First-principles data

Cu2GaAlS4 (I-42m, no. 121)
functional: HSE06 hybrid DFT
mean atomic volume: 19 Å³ per atom

fluorite-type PtSn2 (Fm-3m, no. 225), +1% biaxial strain parallel to (111)
functional: r2SCAN+SOC
mean atomic volume: 23 Å³ per atom
measured: unstrained PtSn2 (Fm-3m): volume 22.25 Å³/atom (diffraction)

ZrV2C2 (R-3m, no. 166)
functional: DFT (PBEsol)
mean atomic volume: 12 Å³ per atom

Rb2BaCd2O4 (C2/m, no. 12)
functional: MACE-MPA-0+D3(BJ) (machine-learned potential)
mean atomic volume: 22 Å³ per atom

Zn2GaAl2 (P-3m1, no. 164)
functional: DFT-LDA
mean atomic volume: 17 Å³ per atom

Sc2Zr2FeRuCo2 (I4mm, no. 107), +2.4% biaxial strain parallel to (001)
functional: AM05
mean atomic volume: 16 Å³ per atom

CaZn5As4 (P-3m1, no. 164)
functional: PET-MAD-S 1.6 (machine-learned potential)
mean atomic volume: 20 Å³ per atom

Mn2Fe4Al3In3 (I4/mmm, no. 139)
functional: MACE-MPA-0 (machine-learned potential)
mean atomic volume: 15 Å³ per atom